Computed values

## Ta2NbVO10 [No. 6]
PBE results
average volume per atom: 13.8 Å3/atom

## zincblende Si0.5Ge0.5
PBEsol results
average volume per atom: 21.4 Å3/atom

## ordered SnSe0.5Te0.5 [No. 123]
MACE-MPA-0 (machine-learned potential) results
average volume per atom: 30.3 Å3/atom

## YPbAsI2 [No. 187]
rVV10 results
average volume per atom: 44.7 Å3/atom

## Ni4Ag3In3 [No. 10], +1.5% biaxial strain in the (100) plane
MACE-MPA-0 (machine-learned potential) results
average volume per atom: 17.8 Å3/atom

## ZrNbFe4 [P-3m1]
PBE results
average volume per atom: 13.8 Å3/atom

## Mn3SnN [No. 166], +1.6% biaxial strain in the (0001) plane
MACE-MPA-0 (machine-learned potential) results
average volume per atom: 12.8 Å3/atom

## Ti2VWSi8 [No. 21]
rev-vdW-DF2 results
average volume per atom: 13.6 Å3/atom

## CoB [Cmcm]
r2SCAN results
average volume per atom: 7.6 Å3/atom
measured: CoB (Pnma): volume = 7.86 Å³/atom (diffraction)

## SrAl6ZrO12 [No. 5], -3% biaxial strain in the (100) plane
SevenNet-l3i5+D3(BJ) (machine-learned potential) results
average volume per atom: 11.5 Å3/atom

## Ni4TiGeO8 [No. 216]
PBEsol results
average volume per atom: 10.0 Å3/atom

## CuGaW2O8 [No. 3]
PBE results
average volume per atom: 11.1 Å3/atom